Calculated properties

Crystal & Symmetry & System & Method & Theoretical band gap [eV] & experiment \\
\hline
Al1 As1 & - & film, in (110) orientation,, ~14 Å thick, outermost As replaced by P & DFT-PBE & 0.87 & - \\
Ga8 S1 Se7 & Cm, monoclinic & free-standing 2D crystal, 2 ML & HSE06@PBE & 2.24 & - \\
C1 N1 Na1 O1 & R3m, rhombohedral & (11$\bar{2}$0) facet, 6.9 Å thin film & DFT (LDA) & 4.56 & - \\
Sn4Te3S & Pm-3m & - & DFT (r2SCAN) & 0.00 & - \\
S2 Ti1 & Pca2$_{1}$, orthorhombic & (110) facet, 12.7 Å thin film & DFT-PBE & 0.57 & S2 Ti1 (P-3m1): band gap 0.3 eV (give or take 0.1, an indirect gap, at an unstated temperature, by angle-resolved photoemission, on a nearly stoichiometric sample) \\
Br12 Cs4 Pb3 Sn1 & Im$\bar{3}$m, cubic & - & DFT (r2SCAN) & 1.61 & - \\
Ba2 S3 Se1 & P1, triclinic & - & hybrid DFT (HSE06) & 2.12 & - \\
InGaS2 & R3m & sheet, 4 layers & HSE06@PBE & 1.67 & - \\
Mg1 O2 Zn1 & Pmc2$_{1}$, orthorhombic & (010) facet, 16.8 Å thin film & HSE06@PBE & 3.47 & Mg0.5Zn0.5O (alloy): band gap 4.5 eV (film, metastable solid solution) \\
Cd1 Ga1 S4 Sb1 & C2, monoclinic & - & r2SCANh & 1.36 & - \\
CsKAg4Cl4IBr & Pm & - & HSE06@PBE & 3.38 & - \\
Ga1 Li2 P1 Te1 & P4/mmm, tetragonal & (110) facet, 5.0 Å thin film & r2SCAN+D3(BJ) & 0.00 & - \\
Ge2 S1 Se1 & Pmc2$_{1}$, orthorhombic & free-standing 2D crystal, 3 ML & r2SCAN+rVV10 & 1.11 & bulk Ge2 S1 Se1 (alloy, Pnma): band gap 1.28 eV (optical absorption) \\
monoclinic GaAlO3 & C2/m & - & DFT-PBE & 3.36 & GaAlO3 (alloy, R-3c): band gap 6.45 eV (film, XPS energy-loss onset) \\
Ge1 Sb2 Se2 Te2 & R3m, rhombohedral & - & r2SCAN+rVV10 & 0.60 & - \\
Al3 As3 Ga2 P2 & R3m, rhombohedral & (11$\bar{2}$0) facet, 4.0 Å thin film & DFT-PBEsol & 1.80 & - \\
Bi2 O2 Se1 & I4/mmm, tetragonal & - & HSE06@PBE & 1.20 & - \\
perovskite LaLuO$_{3}$ & - & (001) facet, 5.8 Å thin film & PBE+D3(BJ) & 3.21 & LaLuO3 (Pnma): optical gap 5.6 eV (at an unstated temperature, on a single crystal) \\
Mo1 P1 & P$\bar{6}$m2, hexagonal & (11$\bar{2}$0) facet, 9.6 Å thin film & DFT (LDA) & 0.00 & bulk Mo1 P1 (P-6m2): band gap 0 eV (a metal, no gap) \\
Ca2 Cu1 O3 & Immm, orthorhombic & (001) facet, 18.1 Å thin film & LDA+U & 0.00 & bulk Ca2 Cu1 O3 (Immm): band gap 1.7 eV (electron spectroscopy) \\
Ge1 Ir1 Pt1 Si1 & P2$_{1}$/m, monoclinic & (010) facet, 3.6 Å thin film & DFT (LDA) & 0.00 & - \\
As1 Ga3 Sb2 & Cmc2$_{1}$, orthorhombic & - & vdW-DF-cx & 0.00 & - \\
Ag1 Cu3 O2 & - & film, in (0001) orientation,, thickness: approx. 12 Å, indexing: ordered cell & HSEsol & 2.02 & - \\
La1 O8 Ta2 Y1 & P2, monoclinic & - & hybrid DFT (HSE06) & 5.53 & - \\